AlInTe2 in I222 by MS0 => volume 30 A^3/atom
CdZnSe2 in P-4m2, -1% biaxial strain in the (001) plane by DFT-LDA => volume 24 A^3/atom
CuAu-ordered GaAlAs$_{2}$, at p = 8 GPa by DFT (PBEsol) => volume 21 A^3/atom
BaCu2O2 in I41/amd by HSE06 hybrid DFT => volume 17 A^3/atom [measured: volume 16.48 Å³/atom (diffraction)]
InGa7Se6S2 in P3m1, -2% uniaxial strain along [11-20] by r2SCAN+D3(BJ)-ATM => volume 24 A^3/atom
CdHg$_{3}$ZnS$_{5}$ in R3m, rhombohedral, at p = 2 GPa by Stillinger-Weber (force field) => volume 23 A^3/atom
RbNaTeCl$_{6}$ in P312, trigonal, uniaxial [1-100] strain of -3.6% by r2SCAN meta-GGA => volume 33 A^3/atom
Ga$_{3}$AlP$_{2}$As$_{2}$ in R3m, rhombohedral by PBE0 => volume 22 A^3/atom
Rb$_{3}$YBr$_{6}$ in R-3, rhombohedral by HSE03 => volume 42 A^3/atom
HfNb$_{2}$O$_{7}$ in Pa-3, cubic, at p = 2 GPa by PET-MAD-S 1.6+D3(BJ) (machine-learned potential) => volume 18 A^3/atom
cubic perovskite CsMgCl$_{3}$ in Pm-3m, cubic by DFT (PBEsol) => volume 25 A^3/atom
Nb5Pd in Cmmm, +1% biaxial strain in the (010) plane by DFT (PBEsol) => volume 17 A^3/atom